Simulation summary

Crystal, Space group, System, experiment, Functional, Theoretical band gap E_g [eV]
monoclinic Al2N4ScY, P2/m, -1.5% biaxial strain parallel to (001), -, HSEsol, 1.55
cubic Ir3Pt, Pm-3m, -, -, rVV10, 0.00
orthorhombic NbO6Pb2Sc, Amm2, -, "NbO6Pb2Sc (alloy, Pm-3m): band gap = 3.2 eV (optical absorption edge)", DFT-LDA, 2.63
cubic NbY, Pm-3m, -, -, LAK, 0.00
cubic cesium lead triiodide, Pm-3m, -, -, GW (G₀W₀@PBE), 1.90
MnRh2Lu, Fm-3m, -, -, WC, 0.00
tetragonal CaFeMnP2, I-4m2, at the lattice parameters of CaMnFeAs2, -, LAK, 0.00
high quartz (silicon dioxide), -, -, SiO2 (phase not stated): band gap = 9.0 eV (indirect), HSE06 hybrid DFT, 7.37